Compound; Space group; Case; Functional; Remark; Highest-frequency Γ mode without LO–TO splitting [1/cm]; lab value
CaSrBr₂; R3̄m; -; PBEsol; without LO-TO splitting; 161; -
Sc₂SSeH₂; P3̄m1; -; r2SCAN; without LO-TO splitting; 1127; -
GaAlTl₂S₄; I4̄2m; -; HSE06; without LO-TO splitting; 465; -
Zn₃MgTe₄; Pm; -; r2SCAN; without LO-TO splitting; 270; -
PbHgS₂; P4̄m2; at 2 GPa; rVV10; without LO-TO splitting; 254; -
Ba₄SbICl₄; Cm; -; PBEsol; without LO-TO splitting; 188; -
PtCo₂Ti; P4/mmm; -1.5% biaxial strain in the (001) plane; PBEsol; "doubtful: the cell isn't fully relaxed; without LO-TO splitting"; 268; -
NiYB₂; Amm2; +2.25% uniaxial strain along [100], other dimensions held; PBEsol; without LO-TO splitting; 1000; -
InRuBa₂O₆; Fm3̄m; +1.5% biaxial strain in the (111) plane; PBEsol; "not the ground state; without LO-TO splitting"; 738; -
In₂Zn₂NiPdTi₂; P4̄m2; -; PBEsol; without LO-TO splitting; 254; -
IrW₃; Pm3̄n; -; BEEF-vdW; without LO-TO splitting; 247; -
TiSn3S7Se; R3m; -; PET-OMat-S (machine-learned potential); without LO-TO splitting; 313; -
Ag₂MgTe₂; P3̄m1; -; AM05; without LO-TO splitting; 202; -
CuLa; Cmcm; -; BEEF-vdW; without LO-TO splitting; 135; -
In₂CuAgSe₄; I4̄2m; -; r2SCAN; without LO-TO splitting; 210; -
Al₃Ga₂P₂Sb₃; R3m; at 3 GPa; r2SCAN; without LO-TO splitting; 398; -
A15 Ta3Au; Pm-3n; +0.5% uniaxial strain along [001]; r2SCAN; without LO-TO splitting; 224; -
HfZr2PtS8; C2/m; -; r2SCAN; without LO-TO splitting; 337; -
GeIBr; C2/m; -; rVV10; without LO-TO splitting; 174; -
InSc₆YN₈; Cmmm; -; PET-MAD-S 1.6 (machine-learned potential); without LO-TO splitting; 658; -
KRb₂CsH₄; P4/mmm; -1.5% biaxial strain in the (001) plane; PBEsol; without LO-TO splitting; 669; -
CsSrCO3F; P-6m2; +0.75% biaxial strain in the (11-20) plane; PBEsol; without LO-TO splitting; 1434; -
AlPSiS; P3m1; -; vdW-DF3-opt1; without LO-TO splitting; 518; -
AgAlS2; P3m1; +0.5% biaxial strain in the (10-10) plane; PBEsol; without LO-TO splitting; 443; -
NiTiZrSi₃; Amm2; -; r2SCAN; without LO-TO splitting; 410; -
HgZnCu₂Pt₈; I4/mmm; -; MACE-MPA-0 (machine-learned potential); without LO-TO splitting; 197; -
InPd₂F₈; C2/m; -1% uniaxial strain along [010]; r2SCAN; without LO-TO splitting; 603; -
CdTiO3; Cmc21; -; PBEsol; without LO-TO splitting; 694; CdTiO3 (R-3): highest zone-centre phonon = 694 cm⁻¹ (powder, Raman spectroscopy)
NbTaN₂; P6̄; -; PBEsol; without LO-TO splitting; 705; -
wurtzite CdSe; P6₃mc; -2% biaxial strain in the (10-10) plane; HSE06; without LO-TO splitting; 190; -
MgCdAsO₄F; C2/c; -; SevenNet-l3i5 (machine-learned potential); without LO-TO splitting; 816; -
Sn₂Ti₃Zr₃P; P6̄2m; -; PBEsol; without LO-TO splitting; 409; -